Calculated properties

* double perovskite Sr2CuTeO6: DFT (r2SCAN) largest spin moment within a sphere 0.68 μB [experiment: ordered moment 0.69 μB (for Cu, at 1.5 K, by neutron diffraction)]
* Ba3PdAs4 (space group Immm): r2SCAN+rVV10 elastic constant (C44) 31.0 GPa, elastic constant (C55) 16.2 GPa, elastic constant (C66) 19.8 GPa
* LaNiZn (space group C2/m): DFT (r2SCAN) states at the Fermi level 0.62 per eV per atom
* YNi2Al5 (space group I4/mmm): DFT (r2SCAN) mean interband ε2 from 800 to 2500 nm 26
* SrAmO4 (space group Pbcm): DFT (r2SCAN) electron mass (along a) 1.7 m_e, electron mass (along b) 5.9 m_e, electron mass (along c) 7.8 m_e
* Y2TaPt9 (space group P4/mmm): DFT (r2SCAN) field gradient Vzz (Y) 0.89 ×10²¹ V/m², field gradient's asymmetry (Y) 0.00, field gradient Vzz (Ta) -5.86 ×10²¹ V/m², field gradient's asymmetry (Ta) 0.00, quadrupole coupling size (Ta) 449 MHz, highest NQR line (Ta) 96.3 MHz
* CoNb2Se4S2 (space group C2/m): r2SCAN+rVV10 field gradient Vzz (Co) -5.41 ×10²¹ V/m², field gradient's asymmetry (Co) 0.11, quadrupole coupling size (Co) 54.9 MHz, highest NQR line (Co) 11.8 MHz, field gradient Vzz (Nb) 3.46 ×10²¹ V/m², field gradient's asymmetry (Nb) 0.29
* Ca3Al (space group Cmcm): DFT (r2SCAN) magnetisation 0.018 T, spin polarisation at Fermi level -36 %
* LaYAg2Bi4 (space group P4mm): r2SCAN+rVV10 permittivity at 633 nm (ε1) 5.0, permittivity at 633 nm (ε2) 22
* Ba3In2Sn4 (space group C2/m): DFT (r2SCAN) shear modulus 20.6 GPa, Young's modulus 51.7 GPa, Poisson ratio 0.26, density 5.96 g/cm³, hydrostatic bulk modulus 34.5 GPa, universal anisotropy index 1.0
* ordered Rb0.5K0.5PtO2 (space group Amm2): DFT (r2SCAN) sizes of spin moments (with spin-orbit coupling, O) 0.17 μB
* KTlZnCl4 (space group P21/m): r2SCAN+rVV10 field gradient Vzz (Zn) -1.19 ×10²¹ V/m², field gradient's asymmetry (Zn) 0.04, quadrupole coupling size (Zn) 3.51 MHz, highest NQR line (Zn) 1.05 MHz